Computed values

## SnSe₂/HgI₂ bilayer
r²SCAN+rVV10 with HSE06 band edges results
conduction band offset Ec(SnSe₂) − Ec(HgI₂): -1.14 eV

## amorphous Al2Zr2O7 on 4H-SiC
r²SCAN with hybrid band edges results
remark: a learned potential made the glass; this method failed a lab check: barrier for electrons
conduction band offset Ec(Al₂Zr₂O₇) − Ec(4H-SiC): 0.687 eV

## Fm-3m CaS(100) on P63/mmc BN(0001)
r²SCAN+rVV10 with HSE06 band edges results
valence band offset Ev(CaS) − Ev(BN): 1.45 eV
conduction band offset Ec(CaS) − Ec(BN): -0.670 eV

## hexagonal YCu₅(101̄0) grown on cubic ZnS(110)
r²SCAN+rVV10 results
remark: this method failed a lab check: work of separation
work of separation per unit area: 1.69 J/m2

## V(110) on top of fluorite-type SrF₂(111)
r²SCAN+rVV10 results
interfacial distance: 2.23 Å

## cubic SrF₂(110) grown on orthorhombic La₂TiO₅(100)
r²SCAN+rVV10 with HSE06 band edges results
valence band offset Ev(SrF₂) − Ev(La₂TiO₅): -2.68 eV
conduction band offset Ec(SrF₂) − Ec(La₂TiO₅): 1.29 eV

## cubic BeS(110) grown on cubic LiCl(100)
r²SCAN+rVV10 with HSE06 band edges results
valence band offset Ev(BeS) − Ev(LiCl): 1.34 eV
conduction band offset Ec(BeS) − Ec(LiCl): -2.47 eV

## Pnma CaTiO3(001) on F-43m BeTe(110)
r²SCAN+rVV10 results
work of separation per unit area: 1.56 J/m2
shortest interfacial contact distance: 1.56 Å
interfacial dipole: -2.07 eV

## cubic NaCl(100) grown on rhombohedral Ba₃As₂O₈(011̄2)
r²SCAN+rVV10 results
work of separation per unit area: 0.485 J/m2
shortest interfacial contact distance: 2.28 Å
interfacial dipole: 0.714 eV

## amorphous HfO₂/Cd₃Hf interface
r2SCAN results
remark: a learned potential made the glass; this method failed a lab check: effective work function on HfO₂
effective work function: 3.61 eV

## Fm-3m RbI(100) on I-42m Zr3GeO8(001)
r²SCAN+rVV10 with HSE06 band edges results
valence band offset Ev(RbI) − Ev(Zr₃GeO₈): 1.78 eV
conduction band offset Ec(RbI) − Ec(Zr₃GeO₈): 0.669 eV

## cubic LiF(100) grown on orthorhombic Cs₂S₃(010)
r²SCAN+rVV10 results
work of separation per unit area: 0.276 J/m2
shortest interfacial contact distance: 2.74 Å
interfacial dipole: 1.09 eV

## F-43m InAs(110) on Pm-3m KMnF3(110), fit 2
r²SCAN+rVV10 with HSE06 band edges results
valence band offset Ev(InAs) − Ev(KMnF₃): 2.45 eV
conduction band offset Ec(InAs) − Ec(KMnF₃): -2.34 eV

## tetragonal GeO₂(100) grown on tetragonal CuPN₂(101)
r²SCAN+rVV10 with HSE06 band edges results
valence band offset Ev(GeO₂) − Ev(CuPN₂): -1.90 eV
conduction band offset Ec(GeO₂) − Ec(CuPN₂): -1.44 eV

## GeSn (Sn content 12.5%)/SiSn (Sn content 12.5%) heterostructure, coherently strained to (110)-oriented Ge
HSE06 + spin-orbit coupling results
conduction band offset Ec(Si₀.₈₇₅Sn₀.₁₂₅) − Ec(Ge₀.₈₇₅Sn₀.₁₂₅): -0.115 eV
valence band offset Ev(Ge₀.₈₇₅Sn₀.₁₂₅) − Ev(Si₀.₈₇₅Sn₀.₁₂₅): 0.667 eV
calculated Eg(Ge₀.₈₇₅Sn₀.₁₂₅): 0.266 eV
calculated Eg(Si₀.₈₇₅Sn₀.₁₂₅): 0.817 eV

## cubic Gd₂O₃(110) grown on cubic Cu₃TaS₄(110)
r²SCAN+rVV10 with HSE06 band edges results
remark: 4f levels left out
valence band offset Ev(Gd₂O₃) − Ev(Cu₃TaS₄): -1.24 eV
conduction band offset Ec(Gd₂O₃) − Ec(Cu₃TaS₄): 1.31 eV

## trigonal Ni₂In₃(0001) grown on cubic ZnS(110)
r²SCAN+rVV10 results
shortest interfacial contact distance: 2.45 Å
interfacial dipole: -0.689 eV

## cubic NaI(100) grown on orthorhombic Te₂SO₇(010)
r²SCAN+rVV10 with HSE06 band edges results
valence band offset Ev(NaI) − Ev(Te₂SO₇): 3.20 eV
conduction band offset Ec(NaI) − Ec(Te₂SO₇): 2.84 eV

## CdO (Fm-3m)
r²SCAN+rVV10 results
average volume per atom: 12.9 Å^3/atom
measured: volume = 12.94 Å³/atom (diffraction)

## TiO₂(100) (P4₂/mnm) grown on orthorhombic CrSBr(001), coincidence cell 2
r²SCAN+rVV10 results
work of separation per unit area: 0.251 J/m2
shortest interfacial contact distance: 3.12 Å
interfacial dipole: 0.398 eV

## Ta₆CN₂ (P312)
rev-vdW-DF2 results
formation energy per atom: -0.91 eV atom⁻¹

## HgCdTe (Hg content 68.75%)/Hg₀.₃₁₂₅Zn₀.₃₇₅Cd₀.₃₁₂₅Te heterostructure, coherently strained to (001)-oriented CdTe
HSE06 + spin-orbit coupling results
conduction band offset Ec(Hg₀.₃₁₂₅Zn₀.₃₇₅Cd₀.₃₁₂₅Te) − Ec(Hg₀.₆₈₇₅Cd₀.₃₁₂₅Te): 0.534 eV
valence band offset Ev(Hg₀.₆₈₇₅Cd₀.₃₁₂₅Te) − Ev(Hg₀.₃₁₂₅Zn₀.₃₇₅Cd₀.₃₁₂₅Te): 0.107 eV
calculated Eg(Hg₀.₆₈₇₅Cd₀.₃₁₂₅Te): 0.105 eV
calculated Eg(Hg₀.₃₁₂₅Zn₀.₃₇₅Cd₀.₃₁₂₅Te): 0.746 eV

## 1L-SnS₂/Pb(111)
r²SCAN+rVV10 results
unrelaxed work of separation W_sep: 0.508 J/m2
interlayer distance: 2.99 Å
contact work function: 3.89 eV
shift of the vacuum level caused by the 2D overlayer: 1.21 eV

## Hf₆NiGaSb (123̄1) (P6̄), spin-unpolarized
r2SCAN results
surface energy γ: 1.97 J/m2

## Ti4GeC5 (P3m1)
r2SCAN results
calculated energy band gap: 0.00 eV

## hexagonal Na₃As(0001) grown on trigonal MgBe₂N₂(0001)
r²SCAN+rVV10 results
work of separation per unit area: 0.376 J/m2
shortest interfacial contact distance: 2.63 Å
interfacial dipole: -0.377 eV

## tetragonal SnF₄(001) grown on cubic AlAs(100)
r²SCAN+rVV10 results
work of separation per unit area: 2.56 J/m2
shortest interfacial contact distance: 1.74 Å
interfacial dipole: 0.834 eV

## Ir(111) on top of TiO2-terminated cubic perovskite-type BaTiO₃(001)
r²SCAN+rVV10 results
remark: this method failed a lab check: a work of adhesion's change between two substrates
interface separation energy: 1.71 J/m2
interfacial work of adhesion (bounded above by 2γ of the metal): 1.71 J/m2
contact angle θ: 114 deg

## hexagonal NbSe₂(0001) on tetragonal SnF₄(001)
r²SCAN+rVV10 with HSE06 band edges results
remark: this method failed a lab check: a barrier's change between two metals on one substrate
Schottky barrier to the conduction band: 0.0634 eV
Schottky barrier to the valence band: 5.48 eV

## BeCa on amorphous SiO2
r2SCAN results
remark: a learned potential made the glass
effective work function: 3.18 eV
vacuum WF of the gate electrode with the dielectric removed: 2.76 eV
unrelaxed work of separation: 2.97 J/m2

## Pnma CuSbS2(001) on Pm-3m SrZrO3(100)
r²SCAN+rVV10 with HSE06 band edges results
valence band offset Ev(CuSbS₂) − Ev(SrZrO₃): 1.13 eV
conduction band offset Ec(CuSbS₂) − Ec(SrZrO₃): -2.08 eV

## orthorhombic CaCl₂(100) grown on monoclinic BiSe₂(101̄), coincidence cell 2
r²SCAN+rVV10 results
work of separation per unit area: 0.497 J/m2
shortest interfacial contact distance: 2.82 Å
interfacial dipole: 0.998 eV